Within GGA-PBEsol, half-Heusler TiPtSn (F$\bar{4}$3m) is found to have a lattice constant a of 6.154 Å. In experiments on it, a = 6.16 Å (diffraction).
CsCl-type TmAu (Pm$\bar{3}$m) was studied in revTPSS, where its lattice constant a equals 3.505 Å. When it is measured, a = 3.516 Å (CsCl type, 298 K).
Heusler Pd$_2$ZrAl (Fm$\bar{3}$m) was studied in BLYP, where its lattice constant a equals 6.554 Å. In experiments on it, a = 6.394 Å (polycrystal, powder X-ray diffraction).
double perovskite lanthanum magnesium titanate was studied in HSE, where its lattice constant a equals 5.538 Å, its lattice constant b equals 5.590 Å, its lattice constant c equals 9.599 Å and its cell angle β equals 125.15 degrees. Measurements on La2MgTiO6 (P21/c) find a = 5.564 Å (powder XRD, on the paper's own axes).
Within BLYP, Sc5Sn3 (P63/mcm) is found to have a lattice constant a of 8.530 Å and a lattice constant c of 6.212 Å. In the lab, it shows a = 8.35, c = 6.055 Å (diffraction).
MoSi2-type Hf$_2$Cu was studied in rVV10, where its lattice constant a equals 3.192 Å and its lattice constant c equals 11.196 Å. In experiments on Hf2Cu (I4/mmm), a = 3.17, c = 11.133 Å (X-ray powder diffraction).
Within rVV10, Tl-2212 (Tl$_2$Ba$_2$CaCu$_2$O$_8$) (I4/mmm) is found to have a lattice constant a of 3.886 Å and a lattice constant c of 30.229 Å. Measurements on it find a = 3.847, c = 29.43 Å (diffraction).
Td-tungsten ditelluride was studied in HSEsol, where its lattice constant a equals 3.432 Å, its lattice constant b equals 6.237 Å and its lattice constant c equals 14.672 Å. In the lab, WTe2 (Pmn21) shows a = 3.496, b = 6.282, c = 14.073 Å (orthorhombic Td, earlier experimental lattice parameter, on the paper's own axes).
Within rev-vdW-DF2, trirutile zinc antimonate is found to have a lattice constant a of 4.718 Å and a lattice constant c of 9.403 Å. Measurements on it find a = 4.66, c = 9.24 Å (tetragonal).
Within r2SCAN0, Ga3 Sc5 (P6$_3$/mcm) is found to have a lattice constant a of 8.073 Å and a lattice constant c of 5.995 Å. Experimentally, Ga3 Sc5 (P63/mcm) has a = 8.067, c = 6.036 Å (Si3Mn5 type).
Ga4 S7 Sn1 (Pc) was studied in r²SCAN, where its lattice constant a equals 7.314 Å, its lattice constant c equals 12.517 Å and its cell angle β equals 106.35 degrees. In the lab, it shows a = 7.269, b = 6.361, c = 12.408 Å (293 K, X-ray diffraction, on the paper's own axes).
Within r2SCAN0, ZrGeTe4 (Cmc21) is found to have a lattice constant a of 4.013 Å, a lattice constant b of 16.833 Å and a lattice constant c of 11.095 Å. Experiment gives it a = 3.986, b = 15.95, c = 11.021 Å (orthorhombic layered, single crystal XRD, on the paper's own axes).
vacancy-ordered double perovskite cesium tellurium iodide was studied in DFT-LDA, where its lattice constant a equals 11.341 Å. In the lab, it shows a = 11.589 Å (10 K, time-of-flight neutron powder diffraction).
Within BEEF-vdW, Br5 Pb2 Rb1 (I4/mcm) is found to have a lattice constant a of 8.680 Å and a lattice constant c of 15.276 Å. In the lab, Br5 Pb2 Rb1 (I4/mcm) shows a = 8.43, c = 14.5 Å (K3_4).
Within revPBE, lutetium oxide (Lu$_2$O$_3$) (Ia$\bar{3}$) is found to have a lattice constant a of 10.514 Å. Experimentally, it has a = 10.39 Å (D5_3 (bixbyite type), diffraction).
Within rev-vdW-DF2, bismuth selenoiodide (BiSeI) (Pnma) is found to have a lattice constant a of 8.749 Å, a lattice constant b of 4.233 Å and a lattice constant c of 10.678 Å. Experiment gives it a = 8.697, b = 4.221, c = 10.574 Å (293 K, diffraction, on the paper's own axes).
lacunar spinel GaNb$_4$S$_8$ was studied in vdW-DF3-opt2, where its lattice constant a equals 9.980 Å. As measured, it has a = 10.02 Å (X-ray diffraction).
Within rVV10, Ge1 Ru2 Ti1 (Fm$\bar{3}$m) is found to have a lattice constant a of 6.124 Å. When it is measured, a = 6.034 Å (polycrystal, 300 K, powder X-ray diffraction).
Within GGA-PBE, europium (Eu) (Im$\bar{3}$m) is found to have a lattice constant a of 4.384 Å.
chalcopyrite cadmium tin arsenide was studied in revPBE+D3, where its lattice constant a equals 6.109 Å and its lattice constant c equals 11.933 Å. Measurements on CdSnAs2 (I-42d) find a = 6.093, c = 11.936 Å (chalcopyrite, 300 K).
antifluorite magnesium stannide was studied in GGA-PBE, where its lattice constant a equals 6.816 Å. Experiment gives it a = 6.765 Å (300 K).
barium tetratitanate (BaTi$_4$O$_9$) (Pmmn) was studied in r2SCAN+D4, where its lattice constant a equals 3.778 Å, its lattice constant b equals 14.542 Å and its lattice constant c equals 6.306 Å. In the lab, BaTi4O9 (Pmmn) shows a = 3.794, b = 14.527, c = 6.293 Å (on the paper's own axes).
Within r2SCAN0, Tl4PbTe3 (I4/mcm) is found to have a lattice constant a of 8.940 Å and a lattice constant c of 13.330 Å. Experimentally, Tl4PbTe3 (I4/mcm) has a = 8.84, c = 13.06 Å (tetragonal).
Within BEEF-vdW, B2 RhGa (Pm-3m) is found to have a lattice constant a of 3.053 Å. As measured, it has a = 3.006 Å (B2).